Q: What does GGA-PBEsol give for hexagonal WN (P-6m2)?
A: The B_0 is 407 GPa.
Measurements on WN (P-6m2) find a bulk modulus of 342 GPa (powder, hydrostatic volume compression).

Task: estimate the GGA-PBEsol result for ordered Hf0.25Zr0.25Ti0.5N (I-4m2).
Answer: B_0 280 GPa

Task: estimate the r²SCAN result for TiRuAl (I4mm).
Answer: B_0 173 GPa

Task: estimate the GGA-PBEsol result for B1 NaCl (P = 6 GPa).
Answer: B_0 52 GPa
When NaCl (Fm-3m) at ambient pressure is measured, the bulk modulus is 24.3 GPa.

Q: What does GGA-PBEsol give for hexagonal close-packed Zn?
A: The B_0 is 88 GPa.
In experiments on Zn (P63/mmc), the bulk modulus is 59.8 GPa (hcp).

Q: What does PET-OMAD-S (machine-learned potential) give for SrB6 (Pm-3m)?
A: The B_0 is 132 GPa.

Task: estimate the GGA-PBEsol result for NaHF2 (R-3m) (P = 2 GPa).
Answer: B_0 45 GPa

Task: estimate the GGA-PBEsol result for PbF2 (Fm-3m) (P = 15 GPa).
Answer: B_0 143 GPa
When PbF2 (fluorite, Fm-3m) at ambient pressure is measured, the bulk modulus is 61.07 GPa (single crystal, from stiffness constants).

Task: estimate the GGA-PBEsol result for IrO2 (P42/mnm) (P = 3 GPa).
Answer: B_0 315 GPa

Q: What does GGA-PBEsol give for fluorite-type BaF2?
A: The B_0 is 62 GPa.
When BaF2 (Fm-3m) is measured, the bulk modulus is 58.4 GPa.

Q: What does GGA-PBEsol give for hexagonal La2O3?
A: The B_0 is 124 GPa.
As measured, it has a bulk modulus of 113 GPa (powder, high-pressure equation of state).

Q: What does GGA-PBEsol give for SnHfO4 (Cmmm)?
A: The B_0 is 208 GPa.

Task: estimate the GGA-PBEsol result for B2 CuPd (Pm-3m).
Answer: B_0 186 GPa

Q: What does PET-OMat-S (machine-learned potential) give for Cd2BeSeTe2 (I-4m2)?
A: The B_0 is 44 GPa.

Q: What does GGA-PBE give for MgZn2SSe2 (I-4m2)?
A: The B_0 is 56 GPa.

Task: estimate the GGA-PBEsol result for antifluorite Rb2S (P = 4 GPa).
Answer: B_0 34 GPa